Computed values

tungsten titanium molybdenum telluride W₂TiMoTe₈ in P6̄m2, ε_[112̄0] = -1.5%, uniaxial; rVV10; electronic DOS in a window of about ±0.4 eV centered on the Fermi energy: 0.340 states/eV per atom; strain energy E_s: 1.553 meV per atom; uniaxial stress σ (positive in tension): -1.270 GPa
Mg2Pb2SnS5 in R3m, -2.4% uniaxial strain along [0001]; MACE-MPA-0 (machine-learned potential); lowest Γ-point phonon frequency excluding acoustic modes (imaginary reported as negative): 30.43 cm⁻¹
tantalum tungsten vanadium germanide Ta₃WV₄Ge₄ in I4mm; MACE-MPA-0 (machine-learned potential); mean atomic volume: 14.9 A^3/atom
HfV₃S₃Se₅ in P3m1; HISS; magnetization M: 0.29 Bohr magnetons per atom
MgTlO6Br in P312; DFT-HSE06 (remark: doubtful); calculated band-gap energy: 1.16 eV
NiAgAl intermetallic in Cmcm; AM05; heat of formation: -0.29 eV/atom
BaZrCu intermetallic in P4/nmm, same cell size and shape as BaZrPt; DFT-PBEsol (remark: doubtful); unscreened plasma frequency along c: 2.447 eV
ReAlPb intermetallic in I4mm; PET-OMat-S (machine-learned potential); second-order elastic constant C44: 90.37 GPa; isotropic Poisson ratio (VRH): 0.216; longitudinal wave speed c_L in a polycrystal: 4.161 km/s; polycrystalline shear wave velocity: 2.504 km/s; Debye temperature Θ_D from the average sound velocity: 314.0 K
rock-salt GaN in Fm-3m; DFT-PBEsol; mean atomic volume: 9.4 A^3/atom; vs experiment: GaN (P63mc): volume 11.52 Å³/atom (diffraction)
CdLaZnIn2 in I-4m2; PET-MAD-S 1.6 (machine-learned potential); second-order elastic constant C44: 12.98 GPa; isotropic Poisson ratio (VRH): 0.363; longitudinal wave speed c_L in a polycrystal: 3.549 km/s; polycrystalline shear wave velocity: 1.643 km/s; Debye temperature Θ_D from the average sound velocity: 190.6 K
Ca4PSbBr2 in P2/m; DFT-r2SCAN; mean distance d_avg of the 6 nearest atoms from the Sb site: 3.016 Å
ordered BaSn₀.₅Ge₀.₅ in Amm2, (001) biaxial strain, ε_∥ = +2.25%, ε_⊥ = 0; DFT-r2SCAN (remark: without LO-TO splitting); top zone-centre optical mode: 153 cm⁻¹
vanadium tungsten boride VW₂B₂ in P4/mbm; DFT-HSE06; lowest Γ-point phonon frequency excluding acoustic modes (imaginary reported as negative): 113.6 cm⁻¹
Ca₂AgCd intermetallic in P4/mmm, same cell size and shape as Ca₂AgIn; MS0; electronic DOS in a window of about ±0.2 eV centered on the Fermi energy: 0.734 states/eV per atom; average electron speed at the Fermi level: 5.706 10⁵ m/s
indium gallium aluminum nitride InGaAlN₃ in P6₃mc; RS-DDH; calculated E_g^dir: 2.266 eV
hexagonal MnCoGe, ε_[112̄0] = -3%, uniaxial; DFT-r2SCAN; electronic DOS in a window of about ±0.2 eV centered on the Fermi energy: 0.412 states/eV per atom; spin polarisation in the vicinity of the Fermi level: -4.76 %; max. atomic spin moment m_s: 3.634 μ_B; strain energy E_s: 7.824 meV per atom; uniaxial stress σ (positive in tension): -6.459 GPa; vs experiment: MnCoGe (hexagonal Ni2In-type, P63/mmc): ordered moment 2.4 μB (for Mn, NMR)
delta-AuSn, ε_[0001] = +1%, uniaxial; DFT-HSE06; electronic DOS in a window of about ±0.2 eV centered on the Fermi energy: 0.329 states/eV per atom; average electron speed at the Fermi level: 11.37 10⁵ m/s; strain energy E_s: 0.762 meV per atom; uniaxial stress σ (positive in tension): 1.243 GPa
RhCu₂Zn₃ intermetallic in P4/mmm; DFT-r2SCAN; density ρ: 9.244 g/cm^3; mean nearest-neighbor separation: 2.543 Å; cell parameter a: 2.936 Å; c lattice constant: 8.881 Å; mean distance d_avg of the 14 nearest atoms from the Cu site: 2.711 Å
scandium indium aluminum nitride Sc₂InAl₂N₅ in R3m; DFT (LDA); heat of formation: -1.48 eV/atom
Mg₇Sn intermetallic in Fm3̄m; PET-MAD-S 1.6 (machine-learned potential); shear modulus (VRH average): 20.16 GPa; isotropic Young's modulus in the Voigt–Reuss–Hill (VRH) scheme: 51.96 GPa; second-order elastic constant C11: 59.35 GPa; second-order elastic constant C12: 31.89 GPa; second-order elastic constant C44: 26.07 GPa; isotropic Poisson ratio (VRH): 0.289
SrLaIr intermetallic in P3m1; DFT-PBEsol; bulk modulus: 26 GPa
Cs₂SrI₃Cl in Immm, same cell size and shape as Cs₂CaI₃Cl; DFT-HSE06; calculated band-gap energy: 5.12 eV
CrRh₅ intermetallic in Cmmm; PET-OMat-S (machine-learned potential) (remark: without LO-TO splitting); top zone-centre optical mode: 252 cm⁻¹
CaNb2O6 in C2/m, +0.5% biaxial strain in the (001) plane; HSEsol; mean atomic volume: 13.5 A^3/atom; vs experiment: unstrained CaNb2O6 (Pbcn): volume 12.41 Å³/atom (diffraction)
ZrWCoSi2 in I-4m2; BEEF-vdW; mean atomic volume: 15.4 A^3/atom
YCdNS in R3̄m; r2SCAN+D3(BJ); mean atomic volume: 19.4 A^3/atom
AgF3 in R-3c; DFT-r2SCAN; mean nearest-neighbor separation: 2.033 Å; c lattice constant: 14.07 Å; mean distance d_avg of the 6 nearest atoms from the Ag site: 2.033 Å
CaZn3V2O8 in R-3m; PBEsol+DMFT; maximum long-time d-shell magnetic moment in the paramagnetic phase: 0.969 μ_B; largest instantaneous d-electron local moment: 1.540 μ_B
KTlSe3 in Cmc21; DFT (LDA) (remark: doubtful: the gap is so narrow that the bands may be inverted); hole effective mass m_h* harmonically averaged over directions: 0.912 m0
HgAl₂SeTe₃ in P1; optPBE-vdW (remark: doubtful); m_e*: 0.15 m0
TiPtS₃Te in P3m1; rVV10; mean atomic volume: 21.6 A^3/atom
Cs₄Cu₃Ag intermetallic in Pmm2, (001) in-plane biaxial strain of -1%; HISS; calculated band-gap energy: 0.00 eV